| formula | symmetry | functional | result | experimental value |
|---|---|---|---|---|
| rock-salt RbCl | Fm-3m | PBE+D3 | orientation-averaged shear modulus G 8.16 GPa; effective isotropic Young modulus Y 21.0 GPa; polycrystalline Poisson's ratio ν 0.286; elastic stiffness constant C11 39.7 GPa; elastic stiffness constant C12 4.6 GPa; elastic stiffness constant C13 4.6 GPa | shear modulus 7.63 GPa, Young's modulus 21 GPa (cubic, polycrystal, 293 K), Poisson's ratio 0.3 (polycrystal, 298 K), C11 36.34 GPa (NaCl structure, single crystal, 298 K, adiabatic, ultrasonic), C12 6.3 GPa (295 K) |
| NbSe3 | P21/m, monoclinic | r2SCAN+D3 | orientation-averaged shear modulus G 27.7 GPa; effective isotropic Young modulus Y 69.2 GPa; polycrystalline Poisson's ratio ν 0.249; elastic stiffness constant C11 58.5 GPa; elastic stiffness constant C12 18.4 GPa; elastic stiffness constant C13 26.1 GPa | Young's modulus 250 GPa (298 K, along chain axis, vibrating reed) |
| perovskite NiKF3 | - | PBEsol | cell volume per atom 12.6 Å³ per atom | - |
| wurtzite CdS | P63mc, hexagonal | HSE06+D3 | high-frequency dielectric constant ε_∞ 5.09 | electronic permittivity 5.2 (wurtzite, averaged) |
| V6BaO11 | P63/mmc, hexagonal | RPBE | net magnetic moment μ 0.56 Bohr magnetons per atom | - |
| hcp Cd | P63/mmc | r2SCAN0 | a-axis lattice constant 2.977 Å; unit-cell parameter c 5.644 Å | a = 2.979, c = 5.616 Å (hcp, 293 K) |
| antifluorite SnMg2 | - | revPBE | a-axis lattice constant 6.870 Å | a = 6.765 Å (300 K) |
| spinel Cr2HgSe4 | - | vdW-DF3-opt2 | E_f -0.41 eV atom⁻¹ | - |
| NH4Cl phase III | - | revPBE+D3 | computed smallest direct gap 5.41 eV | - |
| hexagonal GaS | - | r2SCAN-L | E_f -0.76 eV atom⁻¹ | formation enthalpy -209.3 kJ/mol (298 K) |
| C15 ZrZn2 | Fd-3m | HSE06+D3 | net magnetic moment μ 0.36 Bohr magnetons per atom | saturation moment per atom 0.04 μB (magnetization measurement) |
| SnCdTl2Se4 | I-42m, tetragonal | PBE+D3 | a-axis lattice constant 8.013 Å; unit-cell parameter c 6.883 Å | a = 8.049, c = 6.857 Å (polycrystal, powder X-ray diffraction) |